Simulation summary

SevenNet-0+D3(BJ) (machine-learned potential) gives AgLa<sub>3</sub>GeS<sub>7</sub> (P6<sub>3</sub>) (ε<sub>biax</sub> = -2% in the (0001) plane) an atomic volume of 22.0 Å³ per atom.

DFT-PBE predicts that HfSiO<sub>4</sub> (F-43m) (remark: without LO-TO splitting) has a highest-frequency Γ mode without LO–TO splitting of 1044 1/cm. When HfSiO4 (I41/amd) is measured, the highest zone-centre phonon is 1018 cm⁻¹ (Raman spectroscopy).

rev-vdW-DF2 predicts that ReNbS<sub>2</sub>Se<sub>2</sub> (P-6m2) (ε = +2% along [1-100], all other strain components zero) has a near-Fermi-level density of states (DOS, window half-width ≈ 0.2 eV) of 0.727 states/eV per atom, an E(ε) − E(0) of 3.390 meV/atom and a longitudinal stress in uniaxial tension (+) or compression (−) of 2.812 GPa.

DFT-PBEsol predicts that Ga<sub>2</sub>PAs (Cm) (ε_[001] = +0.8%, uniaxial) has a hole effective mass (harmonic mean over directions) of 0.169 m_e, an E(ε) − E(0) of 0.402 meV/atom and a longitudinal stress in uniaxial tension (+) or compression (−) of 0.839 GPa.

DFT (LDA) predicts that Ti<sub>3</sub>TaSi<sub>4</sub> (Pmmm) (ε<sub>biax</sub> = -1.2% in the (100) plane) has a unit-cell edge length a of 3.571 Å, a b lattice parameter of 4.225 Å, a unit cell dimension c of 7.437 Å, a theoretical density of 6.464 g/cm^3, a mean nearest-neighbour distance of 2.568 Å and a shortest Ta–neighbor distance in the first coordination shell of 2.608 Å.

DFT-PBE gives Ag2CO3 (C2/m) a hole effective mass (harmonic mean over directions) of 1.385 m_e.

mBJ gives Ga4Al3N7 (R3m) a hole effective mass (harmonic mean over directions) of 0.778 m_e.

DFT (LDA) gives AlTiN (P31m) a near-Fermi-level density of states (DOS, window half-width ≈ 0.2 eV) of 0.420 states/eV per atom.